First-principles data

[r²SCAN] SiSn [P3m1], (112̄0) face, H-terminated 6.4 Å slab: ionization potential = 4.87 eV
[GGA-PBE] Cd₃SSeTe [Imm2], (010) face, slab thickness = 11.1 Å: ionization potential = 5.40 eV
[GGA-PBEsol] Si2CGe [P3m1], (11-20) surface, 6.9 Å film: ionization potential = 4.44 eV
[GGA-PBE] GeSnPCl [R3m], (112̄0) face, slab thickness = 7.8 Å: ionization potential = 4.63 eV
[HSE03] wurtzite aluminum arsenide, (101̄0) face, slab thickness = 3.5 Å: ionization potential = 6.00 eV [observed: AlAs (F-43m): ionisation energy = 6 eV]
[GGA-PBEsol] Ge₂TeSe [R3m], (112̄0) face, slab thickness = 6.1 Å: ionization potential = 4.81 eV
[RPBE] tungsten ditelluride, free-standing 2D crystal: ionization potential = 4.58 eV
[GGA-PBEsol] zinc-blende cadmium telluride [F4̄3m], (110) face, slab thickness = 13.8 Å: ionization potential = 5.25 eV [observed: ionisation energy = 5.78 eV ((110) face)]
[PBE+D3] sodium tetrasulfide [I4̄2d], (110) face, slab thickness = 6.9 Å: ionization potential = 5.34 eV
[GGA-PBE] PbCdSSe [P6₃mc], (101̄0) face, slab thickness = 7.1 Å: ionization potential = 5.33 eV
[LDA+SOC] CdI2-type hafnium diselenide, free-standing 2D crystal, thickness of 4 layers: ionization potential = 5.51 eV
[HSE] Al₂PAs [R3m], (112̄0) face, slab thickness = 17.9 Å: ionization potential = 5.91 eV